First-principles data

rhombohedral elemental bismuth (#166) by r²SCAN0 => shear modulus (isotropic average) 15.9 GPa, polycrystalline Young's modulus E 40.0 GPa, polycrystalline Poisson's ratio ν 0.259, elastic stiffness coefficient c$_{11}$ 79.7 GPa, elastic stiffness coefficient c$_{12}$ 23.7 GPa, elastic stiffness coefficient c$_{13}$ 19.2 GPa [lab value: shear modulus 11.8 GPa (291 K), Young's modulus 31.9 GPa (isotropic), Poisson's ratio 0.33 (polycrystal, 295 K), C11 63.5 GPa (trigonal, single crystal, 293 K, ultrasonic), C12 24.9 GPa (trigonal, single crystal, 298 K, adiabatic), C13 24.5 GPa (301 K)]
β-brass (ZnCu) (#221) by r²SCAN+D3 => shear modulus (isotropic average) 43.8 GPa, polycrystalline Young's modulus E 119 GPa, polycrystalline Poisson's ratio ν 0.363, elastic stiffness coefficient c$_{11}$ 158 GPa, elastic stiffness coefficient c$_{12}$ 140 GPa, elastic stiffness coefficient c$_{13}$ 140 GPa [lab value: shear modulus 36.9 GPa (298 K, Hill average of single-crystal elastic constants, ultrasonic), Poisson's ratio 0.356 (298 K, adiabatic, Hill average of single-crystal elastic constants, ultrasonic), C11 129.1 GPa (experiment), C12 109.7 GPa (experiment); ZnCu (bcc): Young's modulus 98.067 GPa (polycrystal)]
rock-salt barium monosulfide by AM05 => shear modulus (isotropic average) 25.2 GPa, polycrystalline Young's modulus E 63.3 GPa, polycrystalline Poisson's ratio ν 0.258, elastic stiffness coefficient c$_{11}$ 95.2 GPa, elastic stiffness coefficient c$_{12}$ 17.7 GPa, elastic stiffness coefficient c$_{13}$ 17.7 GPa
CsCl-type caesium bromide by vdW-DF-cx => shear modulus (isotropic average) 10.6 GPa, polycrystalline Young's modulus E 25.9 GPa, polycrystalline Poisson's ratio ν 0.224, elastic stiffness coefficient c$_{11}$ 31.2 GPa, elastic stiffness coefficient c$_{12}$ 7.8 GPa, elastic stiffness coefficient c$_{13}$ 7.8 GPa [lab value: shear modulus 8.8 GPa (cubic, polycrystal, 293 K), Young's modulus 22 GPa, Poisson's ratio 0.27, C11 30.63 GPa (CsCl type, single crystal, 298 K, adiabatic), C12 7.8 GPa (300 K)]